## wurtz-stannite HgCu2SiSe4
DFT (r2SCAN) results
cell volume per atom: 23 Å^3/atom

## tetragonal Pt2CoMg (I4/mmm)
DFT (r2SCAN) results
cell volume per atom: 14 Å^3/atom

## orthorhombic HfCaO3
DFT (r2SCAN) results
cell volume per atom: 13 Å^3/atom

## orthorhombic NiSc (Pnma)
DFT (r2SCAN) results
cell volume per atom: 16 Å^3/atom
experiment: NiSc (Pm-3m): volume 15.94 Å³/atom (diffraction)